First-principles data

rVV10 gives C in R-3m a volume of 9.1 Å³ per atom. Experimentally, C (Fd-3m) has a volume of 5.67 Å³/atom (diffraction).
PET-OMat-S (machine-learned potential) gives Ga2SrH2 in P-3m1 a volume of 15.8 Å³ per atom. Experimentally, it has a volume of 15.71 Å³/atom (diffraction).
LDA gives Ru3Ta in Pm-3m (uniaxial strain ∥ [110]: +1.5%) a DOS within ~0.2 eV of EF of 1.074 states/eV per atom and a mean Fermi velocity ⟨vF⟩ of 4.976 10⁵ m/s.
LAK predicts that ZrHf2C3 in Immm (remark: doubtful: it includes the strain energy of another functional's geometry) has a ΔHf of -1.02 eV per atom.
PBE predicts that Ti2TaBa3O9 in P4/mmm (uniaxial strain ∥ [110]: -3%) has a mean ε_trans of 0.851 %.
PET-OMat-S (machine-learned potential) gives Zr2SiGe in Pmn2_1 (biaxially strained by -3% in the (001) plane) a strain-induced change in total energy of 29.38 meV atom⁻¹ and a mean biaxial stress (tension positive) of -9.050 GPa.
SevenNet-l3i5+D3(BJ) (machine-learned potential) gives Sb2Te3 in Pnma (remark: without LO-TO splitting) a highest-frequency Γ mode without LO–TO splitting of 152 cm^-1. When Sb2Te3 (rhombohedral, R-3m) is measured, the highest zone-centre phonon is 165 cm⁻¹ (Raman spectroscopy).
PBE gives TiHfSr2O6 in I4/m a length of lattice vector a of 5.670 Å, a c-axis lattice parameter of 8.121 Å, a density ρ of 6.329 g cm⁻³, a mean nearest-neighbour (NN) spacing of 2.123 Å, a minimum first-shell coordination distance d_min of Ti of 1.982 Å and a longest Ti bond length in the first coordination shell of 1.984 Å.
PET-OMat-S (machine-learned potential) gives ZnMnTe2 in P-3m1 (remark: not the ground state) a stiffness matrix element C11 of 69.90 GPa, a stiffness matrix element C12 of 41.85 GPa, a stiffness matrix element C13 of 38.17 GPa, a stiffness matrix element C33 of 64.84 GPa and a stiffness matrix element C44 of 2.97 GPa.
PBEsol gives CoAl3 in Imm2 a volume of 13.6 Å³ per atom.
r2SCAN predicts that SnGeTe2 in P4/mmm has a ΔHf of -0.10 eV per atom.
GFN1-xTB (tight binding) gives In3Ga2AlAs6 in P3m1 a volume of 24.9 Å³ per atom.
LAK predicts that In4Sb3N in P-43m has a ΔHf of -0.06 eV per atom.
r2SCAN predicts that Na4MoWO8 in F-43m (+2.4% uniaxial strain along [110]) has a strain-induced change in total energy of 1.899 meV atom⁻¹ and an axial stress under uniaxial loading (tensile positive) of 1.951 GPa.
PBE gives MoNb7N8 in Pmm2 (biaxially strained by +1.6% in the (010) plane) a volume of 10.9 Å³ per atom.
revPBE gives trigonal BaSi2 in P-3m1 (biaxially strained by -4.5% in the (0001) plane) a DOS within ~0.2 eV of EF of 0.271 states/eV per atom, a mean Fermi velocity ⟨vF⟩ of 5.589 10⁵ m/s, a strain-induced change in total energy of 43.13 meV atom⁻¹ and a mean biaxial stress (tension positive) of -6.357 GPa.
PET-OMat-S (machine-learned potential) gives W2C in Pbcn ([001] axis strained by +1.6%, remaining dimensions unchanged) a frequency of the lowest Γ-point optical mode (negative values denote imaginary frequencies) of 95.29 cm^-1.
SevenNet-l3i5+D3(BJ) (machine-learned potential) gives BiSbO4 in Cmmm (at 4 GPa) a frequency of the lowest Γ-point optical mode (negative values denote imaginary frequencies) of 47.73 cm^-1.
SevenNet-0 (machine-learned potential) gives Sn3Ge3Si4 in Imm2 (uniaxial strain ∥ [010]: -0.75%) a volume of 25.2 Å³ per atom.
PBE0@PBE gives CsTlPb2F6 in R3 (-0.5% biaxial strain in the (0001) plane) a calculated smallest valence-to-conduction band gap at the same k-point of 5.782 eV.
PET-MAD-S 1.6 (machine-learned potential) predicts that Sn2GeSi2 in R3m (biaxially strained by +2% in the (0001) plane) has a strain-induced change in total energy of 7.585 meV atom⁻¹ and a mean biaxial stress (tension positive) of 2.264 GPa.
r2SCAN gives H2Mg2SiO5 in Imm2 (biaxially strained by -1% in the (001) plane) an average electron effective mass of 0.47 m0.
MACE-MPA-0 (machine-learned potential) predicts that AlAgCoTi in P4mm has a volume of 14.6 Å³ per atom.
PBE gives HfTaNbZrO8 in Cmm2 (+2% uniaxial strain along [100]) (remark: doubtful) a DOS within ~0.4 eV of EF of 0.500 states/eV per atom.